DFT results

| Formula | Symmetry | Case | Theory | Remark | Result | expt. |
|---|---|---|---|---|---|---|
| TaSiC2 | R3m | - | PBEsol | doubtful | lattice constant c 16.57 Å | - |
| MnNbO4 | I-4m2 | - | PBEsol | - | mean density of states in a window of roughly ±0.2 eV centred on E_F 0.253 states/eV per atom; degree of spin polarisation around E_F 81.68 %; maximum atom-resolved spin moment 3.278 Bohr magnetons | - |
| TiSiO4 | Cmmm | - | PBE | - | theoretical band gap E_g 1.03 eV | - |
| Ag6SiMoO8 | R3 | +1.5% biaxial strain parallel to (10-10) | PBE | - | lattice constant c 10.25 Å; mass density 5.859 g/cc; mean nearest-neighbor separation 1.900 Å; shortest O–neighbor distance in the first coordination shell 1.663 Å; longest O bond length in the first coordination shell 1.808 Å; relative change in the (10-10) interplanar spacing -2.222 % | - |
| ordered Si0.5Ge0.125Sn0.375 | Cm | - | PBE | - | mean density of states in a window of roughly ±0.2 eV centred on E_F 0.030 states/eV per atom | - |
| BiSbSe2Te | - | sheet | PBE | - | electron affinity (EA) 4.83 eV | - |
| cadmium(II) fluoride | P3121 | - | PBEsol+D3(BJ) | - | E_f -2.06 eV/atom | CdF2 (Fm-3m): formation enthalpy = -700 kJ/mol (298 K, thermochemical tables) |
| rhombohedral dichromium triselenide | - | +2.4% biaxial strain parallel to (0001) | SevenNet-l3i5 (machine-learned potential) | - | volume per atom 21.0 Å³/atom | unstrained Cr2Se3 (R-3): volume = 19.49 Å³/atom (diffraction) |